Calculations on TiSe in #62 with DFT (LDA) (remark: doubtful: it includes the strain energy of another functional's geometry) yield an E<sub>form</sub> of -1.25 eV atom⁻¹. Measurements on TiSe (phase not stated) find a formation enthalpy of -222 kJ/mol, or -1.15 eV/atom (298.15 K, provisional value, uncertainty 42 kJ/mol, phase homogeneity range uncertain, calorimetry).

With SevenNet-l3i5 (machine-learned potential), we obtain for MnCo in P-6m2 an E<sub>form</sub> of -0.07 eV atom⁻¹.

Calculations on BiAsSb<sub>2</sub>S<sub>2</sub>Te<sub>4</sub> in #8 with DFT (LDA) yield an E<sub>form</sub> of -0.19 eV atom⁻¹.

Calculations on a sheet of MgGeBr6 in R3 (1 layer) with SevenNet-0+D3(BJ) (machine-learned potential) yield an E<sub>form</sub> of -1.10 eV atom⁻¹.

Calculations on Co<sub>2</sub>InNa<sub>3</sub>O<sub>6</sub> in #12 with DFT (LDA) yield an E<sub>form</sub> of -1.62 eV atom⁻¹.

Calculations on rhombohedral Bi2Se3 in R-3m with PBEsol+D3(BJ) (remark: doubtful: it includes the strain energy of another functional's geometry) yield an E<sub>form</sub> of -0.36 eV atom⁻¹. When it is measured, the formation enthalpy is -139.6 kJ/mol (powder, 298 K, EMF of concentration cells).

With PET-OMat-S (machine-learned potential), we obtain for a sheet of GeIn2Te4 in R3m (1 layer) (remark: doubtful: it includes the strain energy of another functional's geometry) an E<sub>form</sub> of -0.19 eV atom⁻¹.

Calculations on AlCuNi in #107 with MACE-MPA-0 (machine-learned potential) yield an E<sub>form</sub> of -0.36 eV atom⁻¹.

Calculations on NiCo<sub>2</sub>Cl<sub>5</sub>Br in #8 with vdW-DF2 yield an E<sub>form</sub> of -0.89 eV atom⁻¹.

With PW91, we obtain for zinc blende TaC (remark: doubtful: it includes the strain energy of another functional's geometry) an E<sub>form</sub> of -0.15 eV atom⁻¹. In experiments on TaC (Fm-3m), the formation enthalpy is -0.7467 eV/atom (298 K).

With PET-OMAD-S (machine-learned potential), we obtain for a nanosheet of WNbTe4 an E<sub>form</sub> of -0.25 eV atom⁻¹.

With DFT (LDA), we obtain for InScY<sub>2</sub>F<sub>12</sub> in #121 (remark: doubtful: it includes the strain energy of another functional's geometry) an E<sub>form</sub> of -3.78 eV atom⁻¹.

With PET-MAD-S 1.6 (machine-learned potential), we obtain for WGeSi in #65 an E<sub>form</sub> of -0.06 eV atom⁻¹.

With DFT (PBE), we obtain for Zn<sub>2</sub>Be<sub>2</sub>Se<sub>3</sub>Te in #25 an E<sub>form</sub> of -0.62 eV atom⁻¹.

Calculations on In<sub>3</sub>AlHg<sub>2</sub>Te<sub>8</sub> in #5 with MACE-MPA-0+D3(BJ) (machine-learned potential) yield an E<sub>form</sub> of -0.26 eV atom⁻¹.

With rev-vdW-DF2, we obtain for KNaAlGaTe4 in I222 an E<sub>form</sub> of -0.69 eV atom⁻¹.

Calculations on C15 Ni<sub>2</sub>Hf in #227 with DFT (r2SCAN) yield an E<sub>form</sub> of -0.47 eV atom⁻¹.

With DFT (PBE), we obtain for W2MoSi6 in Immm an E<sub>form</sub> of -0.39 eV atom⁻¹.

With RPBE, we obtain for Si2GeN4 in I-42d (remark: doubtful: it includes the strain energy of another functional's geometry) an E<sub>form</sub> of -0.55 eV atom⁻¹.

With DFT (PBEsol), we obtain for α-Li<sub>2</sub>O an E<sub>form</sub> of -1.87 eV atom⁻¹. In the lab, it shows a formation enthalpy of -599 kJ/mol (298 K).

Calculations on Heusler InCu<sub>2</sub>La with PBE+D4 (remark: doubtful: it includes the strain energy of another functional's geometry) yield an E<sub>form</sub> of -0.25 eV atom⁻¹.

With PET-MAD-S 1.6 (machine-learned potential), we obtain for PbCdPd<sub>4</sub>La<sub>2</sub> in #164 an E<sub>form</sub> of -0.75 eV atom⁻¹.

With MACE-MPA-0 (machine-learned potential), we obtain for zinc blende MgSe in #216 an E<sub>form</sub> of -1.26 eV atom⁻¹. Measurements on MgSe (NaCl type (B1), Fm-3m) find a formation enthalpy of -272 kJ/mol, or -1.41 eV/atom (298 K).

Calculations on Ti<sub>2</sub>CN in #166 with DFT (r2SCAN) yield an E<sub>form</sub> of -1.54 eV atom⁻¹.